Simulation summary

Crystal  Symmetry  Case  observed  Method  Remark  Result
BiIn3Se2(0 0 1) surface  No. 139  -  -  RPBE  relaxed again to a volume 10% larger than its try's  adsorption energy of CO by RPBE -0.02 eV; adsorption energy of COOH by RPBE -0.29 eV; adsorption energy of CO less that of COOH by RPBE 0.27 eV
Zr2PdSb3(0 0 1) surface  No. 115  -  -  r2SCAN meta-GGA  -  work function 4.86 eV
ferric niobate(0 0 1) surface  No. 12  -  -  r2SCAN meta-GGA  -  surface energy 0.66 J/m2
Ba2SiTe4(0 1 1) surface  No. 11  -  -  r2SCAN meta-GGA  -  surface energy 0.21 J/m2
Ca8Mn8HfSi7O32  No. 8  -  -  HSE06 hybrid DFT  -  largest atomic moment 4.27 μB; magnetisation 0.00 T; lead of parallel spins over the best other order -9 meV per magnetic atom
CdIn4Sb4Se  No. 160  F interstitial (F(i))  -  the study of a defect (r2SCAN+rVV10, against HSE06's band edges)  -  defect's formation energy in mid-gap, under the growth that favours it 0.40 eV; interstitial's formation energy in mid-gap, from its element -3.24 eV
ZnFeGaO4  No. 74  -  -  r2SCAN meta-GGA  -  largest atomic moment 3.92 μB; magnetisation 0.00 T; lead of parallel spins over the best other order -19 meV per magnetic atom
MgCd4O5  I-4  -  -  r2SCAN meta-GGA  -  bulk modulus 111 GPa
HfCu4Au  No. 216  -  -  r2SCAN meta-GGA  -  density 12.79 g/cm³; energy above competing phases -65 meV/atom; cohesive energy 4.51 eV/atom; states at Fermi level 0.57 per eV per atom
silver indium disulfide(1 1 0) surface  No. 33  -  -  r2SCAN meta-GGA  -  surface energy 0.43 J/m2
Ba5Nb3O12F  No. 176  -  -  DD-RSH-CAM  -  theoretical band gap by DD-RSH-CAM 7.93 eV
TlO(CH4N2)(CH4PO3N2)(CH5PO3N2)2(OH)2  No. 1  -  -  r2SCAN+rVV10  -  density 2.59 g/cm³; energy above competing phases 260 meV/atom; cohesive energy 4.15 eV/atom
Ti3GeO8  No. 10  -  -  derived from HSE06, and from the study of self-trapping (r2SCAN, with the carrier's self-interaction removed), with any spin-orbit correction  -  theoretical band gap, with any spin-orbit shift, less the depth of the self-trapped hole's level 2.29 eV
ScInTe3  No. 36  -  -  r2SCAN meta-GGA  -  density 5.24 g/cm³; energy above competing phases 15 meV/atom; cohesive energy 3.57 eV/atom
Ti2Sn3O10  No. 35  -  -  DD-r2SCANH with spin-orbit coupling  -  theoretical band gap 4.21 eV
Mn3FeAl4  P4/mmm  -  -  r2SCAN meta-GGA  -  density 5.01 g/cm³; energy above competing phases 16 meV/atom; cohesive energy 3.89 eV/atom; states at Fermi level 0.48 per eV per atom
SiS2  P21/c  (100) surface  -  r2SCAN+rVV10  -  ionization energy 6.79 eV
RbCeCuTe4(1 1 3) surface  No. 129  -  -  r2SCAN+rVV10  -  work function 4.25 eV
CaTi3N4  I4/mmm  -  -  r2SCAN meta-GGA  -  bulk modulus 238 GPa
Ni5B3  Cmcm  (130) surface, no spin  -  r2SCAN meta-GGA  -  work function 5.36 eV
CuCd4Se5  No. 119  -  -  r2SCAN+rVV10  -  shear modulus 13 GPa; Young's modulus 37 GPa
spinel magnesium scandium sulfide  -  -  volume = 21.43 Å³/atom (diffraction)  r2SCAN+rVV10  -  volume 21.4 Å³/atom
La2Ti3O9(3 1 -1) surface  No. 12  -  -  r2SCAN meta-GGA  -  surface energy 1.11 J/m2
GaMo4Te4Se4  No. 216  -  -  r2SCAN meta-GGA  the magnetic order is undecided  largest atomic moment 0.20 μB; magnetisation 0.04 T; lead of parallel spins over the best other order 0.0 meV per magnetic atom
NiIn31S32  No. 8  -  -  r2SCAN meta-GGA  -  volume 24.4 Å³/atom
SrPrScO4  No. 19  -  -  HSE06 hybrid DFT  -  volume 14.8 Å³/atom
Mo5C2  No. 15  single osmium impurity atom  -  r2SCAN meta-GGA  -  heat of solution of Os 0.24 eV; heat of solution of Os at saturation 0.30 eV; change of volume by one atom of Os -1.7 Å³
Ag2SnTe3  No. 9  -  -  r2SCAN+rVV10  -  formation energy -0.12 eV/atom
HfTi5N5(0 1 0) surface  No. 12  -  -  the study of adsorption in HSE06 (starting from r2SCAN's structures)  -  adsorption energy of H by HSE06 -0.61 eV; adsorption energy of OH by HSE06 -1.35 eV; adsorption energy of H less that of OH by HSE06 0.74 eV
CdZn3S4  P-43m  interstitial C  -  the study of a defect (r2SCAN, against HSE06's band edges)  -  defect's formation energy in mid-gap, under the growth that favours it 5.15 eV; interstitial's formation energy in mid-gap, from its element 5.15 eV
Hf2ReN2  No. 139  -  -  r2SCAN meta-GGA  -  formation energy -1.40 eV/atom
Rb2SiS3  No. 12  -  -  r2SCAN+rVV10  -  density 2.81 g/cm³; energy above competing phases -40 meV/atom; cohesive energy 3.94 eV/atom